DFT-PBEsol run on W2Al3 (I4/mmm) finished: resistivity times mean free path, ρλ (in the basal plane) = 11.32 10⁻¹⁶ Ω m², resistivity times mean free path, ρλ (along c) = 14.25 10⁻¹⁶ Ω m², Poisson's ratio (Hill average) = 0.323
DFT-PBEsol run on C2SiZr (P3m1, no. 156) finished: elastic constant C33 = 226.3 GPa, elastic constant C44 = 32.37 GPa, Poisson's ratio (Hill average) = 0.357, longitudinal speed of sound in a polycrystal = 7.201 km/s, transverse speed of sound in a polycrystal = 3.396 km/s, elastic Debye temperature = 481.7 K
DFT-PBEsol run on NaZnAs (P4/nmm) finished: volume = 20 Å³/atom
DFT-r2SCAN run on B1 CHf finished: density of states within about 0.2 eV of the Fermi level = 0.121 states/eV per atom, shear modulus (Hill average) = 195.8 GPa, Young's modulus (Hill average) = 464.0 GPa, elastic constant C11 = 521.4 GPa, elastic constant C12 = 107.8 GPa, elastic constant C44 = 188.7 GPa; vs experiment: shear modulus 182 GPa (NaCl type, 298 K, sample density 11.94 g/cm3, not fully dense), Young's modulus 424 GPa (rock salt), C11 500 GPa, C12 114 GPa (B1 NaCl, 298 K), C44 180 GPa
vdW-DF-cx run on lithium thallium germanide LiTlGe (F-43m, no. 216) finished: bulk modulus = 39 GPa
DFT-r2SCAN run on rock-salt AgBr (Fm-3m) finished: formation energy = -0.5 eV/atom; vs experiment: formation enthalpy -100.4 kJ/mol, or -0.5203 eV/atom (bromargyrite, 298 K)
PET-OMAD-S (machine-learned potential) run on thallium bismuth telluride TlBiTe2 (R-3m, no. 166) finished: volume = 34 Å³/atom
DFT (LDA) run on rock-salt SSc (Fm-3m, no. 225), P = 4 GPa (remark: without LO-TO splitting) finished: highest zone-center phonon frequency = 362 cm-1
DFT-PBEsol run on B2 RuAl (Pm-3m), at 10 GPa finished: density of states within about 0.2 eV of the Fermi level = 0.733 states/eV per atom, mean Fermi velocity = 5.953 10⁵ m/s, Drude plasma energy (mean over directions) = 8.147 eV, resistivity times mean free path, ρλ (mean over directions) = 5.378 10⁻¹⁶ Ω m²
DFT-PBE run on AlNTi2 MAX phase (remark: doubtful: it includes the strain energy of another functional's geometry) finished: formation energy = -1.3 eV/atom
DFT-PBEsol run on 3R-AgInO2, (0001) plane strained biaxially by +2.4% finished: lattice constant a = 3.364 Å, lattice constant c = 18.56 Å, density = 6.974 g/cm³, mean distance to the nearest neighbour = 2.093 Å, shortest distance from Ag to its first shell of neighbours = 2.056 Å, longest distance from Ag to its first shell of neighbours = 2.056 Å; vs experiment: unstrained AgInO2 (3-layer polytype, R-3m): a = 3.276, c = 18.875 Å (powder X-ray diffraction)
DFT-PBE run on Pb4STe3 (Pm-3m, no. 221) finished: volume = 34 Å³/atom
GLLB-SC run on MgHgS2 (P-4m2) finished: hole mass (harmonic mean over directions) = 0.477 m_e
DFT-r2SCAN run on antifluorite Li2Se, uniaxial [001] strain of +0.8% finished: hole mass (harmonic mean over directions) = 0.621 m_e, energy relative to the unstrained cell = 0.213 meV/atom, uniaxial stress, positive in tension = 0.508 GPa
DFT-HSE06 run on rock-salt ILi finished: theoretical band gap = 5.2 eV; vs experiment: band gap 5.9 eV
DFT-PBEsol run on Ge5Sn (I-4m2, no. 119) finished: elastic constant C44 = 47.77 GPa, Poisson's ratio (Hill average) = 0.239, Vickers hardness (empirical estimate) = 5.842 GPa, longitudinal speed of sound in a polycrystal = 4.570 km/s, transverse speed of sound in a polycrystal = 2.677 km/s, elastic Debye temperature = 303.4 K